Calculated properties

Within PBE, LaCuAl$_{3}$ in No. 107 is found to have a density of 4.753 g/cm³, a mean distance to the nearest neighbour of 2.610 Å, a lattice constant a of 4.294 Å, a lattice constant c of 10.74 Å and a mean distance from the Cu site to its 5 nearest neighbours of 2.477 Å.
fluorite-type scandium dihydride in No. 225 was studied in PBEsol, where its density equals 2.952 g/cm³, its mean distance to the nearest neighbour equals 2.047 Å, its lattice constant a equals 4.728 Å and its mean distance from the Sc site to its 8 nearest neighbours equals 2.047 Å. As measured, ScH2 (Fm-3m) has a density of 2.851 g/cm³ (X-ray) and a = 4.783 Å (298 K, X-ray powder diffraction).
K$_{2}$PbCuI$_{6}$ in No. 225 was studied in r2SCAN, where its density equals 4.508 g/cm³, its mean distance to the nearest neighbour equals 3.097 Å, its lattice constant a equals 11.78 Å and its mean distance from the I site to its 2 nearest neighbours equals 2.946 Å.
Within PBE, lithium lead iodide in No. 221 is found to have a density of 3.868 g/cm³, a mean distance to the nearest neighbour of 3.435 Å, a lattice constant a of 6.345 Å and a mean distance from the Li site to its 12 nearest neighbours of 4.486 Å.
AgLi2CuS2 in P-6m2 was studied in PBEsol, where its density equals 4.421 g/cm³, its mean distance to the nearest neighbour equals 2.511 Å, its lattice constant a equals 4.057 Å, its lattice constant c equals 6.572 Å and its mean distance from the Ag site to its 3 nearest neighbours equals 2.342 Å.
Within PBE, CuZn$_{5}$O$_{6}$ in No. 156 is found to have a density of 5.501 g/cm³, a mean distance to the nearest neighbour of 1.989 Å, a lattice constant a of 3.268 Å, a lattice constant c of 15.87 Å and a mean distance from the Cu site to its 4 nearest neighbours of 1.991 Å.
Within PBE, indium in No. 166 is found to have a density of 6.818 g/cm³. Experiment gives In (distorted ccp, I4/mmm) a density of 7.31 g/cm³.
Re$_{2}$S$_{3}$Te in No. 156 was studied in PBE+D3(BJ), where its density equals 8.914 g/cm³, its mean distance to the nearest neighbour equals 2.443 Å, its lattice constant a equals 3.219 Å, its lattice constant c equals 12.38 Å and its mean distance from the Re site to its 6 nearest neighbours equals 2.480 Å.
LiCrAsBr in No. 156 was studied in PBE, where its density equals 4.545 g/cm³, its mean distance to the nearest neighbour equals 2.619 Å, its lattice constant a equals 3.688 Å, its lattice constant c equals 6.632 Å and its mean distance from the Br site to its 6 nearest neighbours equals 2.815 Å.
Within PBE, BaSrHf2O6 in Pmm2 is found to have a density of 7.714 g/cm³, a mean distance to the nearest neighbour of 2.246 Å, a lattice constant a of 4.177 Å, a lattice constant b of 5.910 Å, a lattice constant c of 5.912 Å and a mean distance from the Hf site to its 6 nearest neighbours of 2.090 Å.
Within PBEsol, Cd$_{2}$ScAl$_{3}$O$_{8}$ in No. 166 is found to have a density of 5.125 g/cm³, a mean distance to the nearest neighbour of 1.977 Å, a lattice constant a of 5.940 Å, a lattice constant c of 15.23 Å and a mean distance from the Cd site to its 4 nearest neighbours of 2.138 Å.
Within PBEsol, vanadium nitride in No. 194 is found to have a density of 6.397 g/cm³, a mean distance to the nearest neighbour of 2.049 Å, a lattice constant a of 2.720 Å, a lattice constant c of 5.263 Å and a mean distance from the V site to its 6 nearest neighbours of 2.049 Å. In experiments on VN (Fm-3m), the density is 6.1 g/cm³ (given as specific gravity).
LiInIr$_{4}$O$_{8}$ in No. 216 (-1% (001) biaxial strain) was studied in PBE, where its density equals 9.661 g/cm³, its mean distance to the nearest neighbour equals 2.093 Å, its shortest distance from Li to its first shell of neighbours equals 2.160 Å, its longest distance from Li to its first shell of neighbours equals 2.160 Å and its strain normal to the (001) plane equals 1.192 %.
Within LDA, GeSnO$_{4}$ in No. 31 is found to have a density of 6.705 g/cm³, a mean distance to the nearest neighbour of 1.926 Å, a lattice constant a of 3.048 Å, a lattice constant b of 9.152 Å, a lattice constant c of 4.534 Å and a mean distance from the Sn site to its 6 nearest neighbours of 2.033 Å.
Within PBEsol, magnetite (Fe3O4) in Fd-3m is found to have a density of 5.445 g/cm³, a mean distance to the nearest neighbour of 1.905 Å, a lattice constant a of 8.267 Å and a mean distance from the Fe site to its first shell of neighbours of 1.986 Å. As measured, it has a density of 5.2 g/cm³ (293 K) and a = 8.396 Å (spinel, coexisting with wustite, quenched from 1000 C).
Ta$_{2}$Al$_{3}$ in No. 83 was studied in PBEsol, where its density equals 9.156 g/cm³, its mean distance to the nearest neighbour equals 2.697 Å, its lattice constant a equals 6.279 Å, its lattice constant c equals 4.074 Å and its mean distance from the Al site to its 12 nearest neighbours equals 2.832 Å.